DFT results

formula & symmetry & case & method & remark & result & lab value \\
\hline
ordered Sc$_{0.5}$In$_{0.5}$N & P4/mmm & - & DFT-HSE06 & - & calculated band gap 1.54 eV & - \\
RhPd$_2$ & P-3m1 & neutral Pd vacancy (V$_{Pd}$), Pd-rich environment, 27 atoms per supercell & MACE-MPA-0 (machine-learned potential) & - & formation energy 1.24 eV & - \\
BiSbTe$_3$ & P2/m & isolated sheet, layer count 1 & MACE-MPA-0 (machine-learned potential) & doubtful: it includes the strain energy of another functional's geometry & formation energy -0.20 eV/atom & - \\
Ru$_2$ZnSi(110) slab & P4/mmm & 4.1 Å thick & DFT-PBEsol & - & surface energy 2.34 J/m2 & - \\
W2SSeTe2 & P3m1 & neutral W vacancy (next to 3 S and 3 Te), 24-atom cell & r2SCAN+rVV10 & - & mean outward shift of the defect site's first shell of neighbours 0.003 Å; largest shift of a host atom 0.345 Å & - \\
yttrium chloride & C2/m & isolated sheet, 2-layer-thick film & DFT (LDA) & - & ionization potential 8.43 eV & - \\
InSe & - & sheet & vdW-DF-cx & - & ionization potential 5.45 eV & - \\
NbMo5 & P2/m & - & DFT-r2SCAN & - & density of states within about 0.2 eV of the Fermi level 0.479 states/eV per atom & - \\
CdI2-type magnesium bromide & - & Br-site Te (Te$_{Br}$), 1-in-18 doping, with -0.5% equibiaxial strain parallel to (0001) & DFT-HSE06 & - & calculated widest gap near the Fermi level 3.705 eV; calculated gap between filled and empty levels 0.000 eV; net spin moment of the cell 1 μB; largest spin moment on one atom 0.444 μB & undoped MgBr2 (P-3m1): band gap 8.2 eV \\
Co$_{10}$Ag$_3$Pd & Pm & - & DFT-PBE & - & volume 12.8 Å³/atom & - \\
Hf$_3$Zr$_3$CN$_5$ & Cm & neutral Hf vacancy (V$_{Hf}$) (site 1 of 3), 36-atom supercell & DFT-PBE & - & density of states within about 0.4 eV of the Fermi level 0.284 states/eV per atom & - \\
ordered Sc$_{0.25}$In$_{0.5}$Al$_{0.25}$N & Cm & - & PET-OMAD-S+D3(BJ) (machine-learned potential) & - & formation energy -0.83 eV/atom & - \\
Ru$_2$N(11-20) slab & R-3m & 4.1 Å thick & PET-MAD-S 1.6 (machine-learned potential) & - & surface energy 1.87 J/m2 & - \\
ordered Ga$_{0.25}$Sc$_{0.25}$In$_{0.5}$N & P1 & - & PET-MAD-S 1.6+D3(BJ) (machine-learned potential) & - & volume 14.1 Å³/atom & - \\
ordered GaP$_{0.25}$As$_{0.75}$(11-20) slab & R3m & 10.1 Å thick & HSE03 & - & electron affinity 4.00 eV & - \\
GaAlO$_3$ & R3c & - & DFT-PBEsol & - & volume 9.1 Å³/atom & - \\
CsMnP & P4/nmm & - & MACE-MPA-0 (machine-learned potential) & - & volume 30.6 Å³/atom & volume 26.67 Å³/atom (diffraction) \\
ferrous chloride & R-3m & isolated sheet, layer count 1 & DFT-PBE & doubtful: it includes the strain energy of another functional's geometry & formation energy -0.76 eV/atom & - \\
RuCoNiPdSi8 & R3m & - & DFT-PBE & doubtful: the cell and its end members may not have kept one structure & energy of mixing from RuCoNi2Si8 and RuCoPd2Si8 in the R-3m structure 3.040 meV/atom & - \\
Zr$_2$Au(100) slab & I4/mmm & 6.6 Å thick & DFT-PBE & - & work function 3.54 eV & - \\
fluorite-type cobalt disilicide(110) slab & - & 7.5 Å thick & DFT-PBE & doubtful: it includes the strain energy of another functional's geometry & surface energy 1.76 J/m2 & - \\
SnPtS$_2$Se$_2$ & C2/m & isolated sheet, layer count 1 & DFT-PBE & doubtful: it includes the strain energy of another functional's geometry & formation energy -0.34 eV/atom & - \\
Zn$_7$S$_4$Se$_2$Te & R3m & Zn-site In (In$_{Zn}$) (site 5 of 7), site fraction 1/21 & DFT-PBEsol & - & substitution energy 1.69 eV & - \\
C54-titanium disilicide & - & - & DFT (LDA) & - & density of states within about 0.2 eV of the Fermi level 0.366 states/eV per atom & - \\